First-principles data

Calculations on TlScTe2 [R-3m] with r2SCAN+rVV10 yield a shear modulus of 23.8 GPa, a Young's modulus of 59.4 GPa, a Poisson ratio of 0.25, a density of 6.73 g/cm³, a hydrostatic bulk modulus of 39.2 GPa and a universal anisotropy index of 1.1.
With r2SCAN+rVV10, we obtain for rhombohedral KSe₂Sm [R-3m] a bulk over shear modulus of 1.55, a longitudinal sound speed of 3.94 km/s, a transverse sound speed of 2.32 km/s, a mean sound speed of 2.57 km/s, a Debye temperature of 247 K and a minimum lattice thermal conductivity of 0.50 W/(m K).
Calculations on monoclinic PaS₆Sr₂Tb [P2₁/c] with r2SCAN+rVV10 yield an electron mass (along a) of 38 m_e.
With r2SCAN+rVV10, we obtain for hexagonal Au₂PSbSr₂ [P-6m2] a nearest neighbours (Au–P) of 2.62 Å, a nearest neighbours (Au–Sb) of 2.62 Å and a nearest neighbours (Sr–Au) of 3.31 Å.
Calculations on monoclinic Ca₂IrO₆Sc [P2₁/c] with HSE06 yield a sizes of the largest moments within atomic spheres (Ir) of 0.93 μB and a sizes of the largest moments within atomic spheres (O) of 0.12 μB.
Calculations on trigonal Cl₆KPbV [P312] with HSE06 yield a sizes of the largest moments within atomic spheres (V) of 1.76 μB.
With r2SCAN, we obtain for orthorhombic Er₂Ge₅Ru₃ [Ibam] an absorption of a small sphere in water (400 to 700 nm) of 10 μm²/μm³ and an absorption of a small sphere in water (700 to 1350 nm) of 4.9 μm²/μm³.
Calculations on monoclinic AsLiS₃Sr [P2₁/c] with r2SCAN yield an electron density of states mass of 0.47 m_e, an effective density of conduction states at 300 K of 8.2e+18 per cm³, a distance to the next conduction band of 0.44 eV, a hole mass of 2.1 m_e, a hole density of states mass of 3.8 m_e and an effective density of valence states at 300 K of 1.8e+20 per cm³.
With r2SCAN, we obtain for tetragonal Al₂Cu₄Pa [I4/mmm] an electrons per atom (filled shells, Al 3p) of 2.5 and a band centre from the Fermi level (filled shells, Al 3p) of -4.02 eV.
Calculations on monoclinic AsCo₃Sb₅ [P2/m] with r2SCAN yield a formation energy of -0.09 eV/atom.
Calculations on Sr3Ir2Ge4 [C2/m] with r2SCAN yield a formation energy of -0.65 eV/atom.
Calculations on monoclinic Bi₂LiMo₄O₁₆Rb [C2/c] with r2SCAN yield a volume of 14.1 Å³/atom. In the lab, it shows a volume of 14.03 Å³/atom (diffraction).
Calculations on trigonal BiCaCl₆Li [P-31c] with r2SCAN+rVV10 yield a volume of 25.7 Å³/atom.
With r2SCAN, we obtain for La3Ru3Zn8 [Immm] a states at the Fermi level of 0.51 per eV per atom.
Calculations on orthorhombic Ag₂CaF₄ [Cmmm] with r2SCAN yield an electron mass (along c) of 0.52 m_e, an electron mass (along b) of 0.52 m_e and an electron mass (along a) of 0.55 m_e.
Calculations on monoclinic At₄Ba₄Sn [C2/m] with r2SCAN+rVV10 yield an energy above hull of 11 meV/atom, a density of 5.52 g/cm³ and a formation energy with spin-orbit coupling of -1.385 eV/atom.